First-principles data

Calculations on double perovskite Ca2CrTaO6 with r²SCAN+U yield a shear modulus of 106 GPa and a modulus of elasticity in tension of 268 GPa. Calculations on Zn2Ni3SbO8 (P4332, cubic) with r2SCAN meta-GGA yield a shear modulus of 68 GPa and a modulus of elasticity in tension of 182 GPa. Calculations on quadruple perovskite NaMn7O12 (Im-3, cubic) with r2SCAN meta-GGA yield a shear modulus of 93 GPa and a modulus of elasticity in tension of 243 GPa. Calculations on PdPtBi2 (P-3m1, trigonal) with r2SCAN meta-GGA yield a shear modulus of 28 GPa and a modulus of elasticity in tension of 77 GPa. Calculations on ordered In0.25Ga0.75As (P-43m, cubic) with r²SCAN+rVV10 yield a shear modulus of 41 GPa and a modulus of elasticity in tension of 103 GPa. With r²SCAN+rVV10, we obtain for Hf2Ti2N3 (C2/m, monoclinic) a shear modulus of 141 GPa and a modulus of elasticity in tension of 353 GPa. With r2SCAN meta-GGA, we obtain for AgAsSe (Pnma) a shear modulus of 11 GPa and a modulus of elasticity in tension of 30 GPa. With r2SCAN meta-GGA, we obtain for Ca5Au2 (C2/c, monoclinic) a shear modulus of 12 GPa and a modulus of elasticity in tension of 32 GPa. With r²SCAN+rVV10, we obtain for Na3SmCl6 (R3, rhombohedral) a shear modulus of 10 GPa and a modulus of elasticity in tension of 26 GPa. Calculations on LuSc7Cr8Te8O48 (P-1) with r²SCAN+U yield a shear modulus of 95 GPa and a modulus of elasticity in tension of 242 GPa. Calculations on matlockite-type strontium fluoroiodide with r²SCAN+rVV10 yield a shear modulus of 17 GPa and a modulus of elasticity in tension of 41 GPa. Calculations on TlCu3Se2 (C2/m, monoclinic) with r2SCAN meta-GGA yield a shear modulus of 16 GPa and a modulus of elasticity in tension of 44 GPa. With r2SCAN meta-GGA, we obtain for Ca4Al2N (I41/amd, tetragonal) a shear modulus of 38 GPa and a modulus of elasticity in tension of 91 GPa. Calculations on ZnNiTe3O8 (C2, monoclinic) with r²SCAN+U yield a shear modulus of 30 GPa and a modulus of elasticity in tension of 76 GPa. With r²SCAN+rVV10, we obtain for Ga2BiTe (P4/mmm) a shear modulus of 27 GPa and a modulus of elasticity in tension of 71 GPa. Calculations on CrPt11Ge24 (P2/m, monoclinic) with r2SCAN meta-GGA yield a shear modulus of 60 GPa and a modulus of elasticity in tension of 156 GPa. Calculations on InAs2Se6 (C2/c) with r2SCAN meta-GGA yield a shear modulus of 5 GPa and a modulus of elasticity in tension of 14 GPa. With r2SCAN meta-GGA, we obtain for CaFe2O6 (P-31m, trigonal) a shear modulus of 58 GPa and a modulus of elasticity in tension of 150 GPa. Calculations on YbSn (P4/mmm, tetragonal) with r2SCAN meta-GGA yield a shear modulus of 30 GPa and a modulus of elasticity in tension of 75 GPa. Calculations on rhombohedral antimony(III) telluride (R-3m, rhombohedral) with r²SCAN+U+rVV10 yield a shear modulus of 20 GPa and a modulus of elasticity in tension of 50 GPa. As measured, Sb2Te3 (R-3m) has a shear modulus of 18 GPa (polycrystal, 300 K, resonant ultrasound) and a Young's modulus of 45 GPa (polycrystal, 300 K, resonant ultrasound). Calculations on MgZn3Sb3 (R-3, rhombohedral) with r²SCAN+rVV10 yield a shear modulus of 17 GPa and a modulus of elasticity in tension of 45 GPa. Calculations on CaYPt4Si4 (P4mm, tetragonal) with r2SCAN meta-GGA yield a shear modulus of 32 GPa and a modulus of elasticity in tension of 89 GPa. With r²SCAN+U, we obtain for Ba2GdCu3O7 (Pmmm) a shear modulus of 63 GPa and a modulus of elasticity in tension of 161 GPa. Calculations on Hf2ZrGaN (Cmcm, orthorhombic) with r²SCAN+rVV10 yield a shear modulus of 107 GPa and a modulus of elasticity in tension of 264 GPa.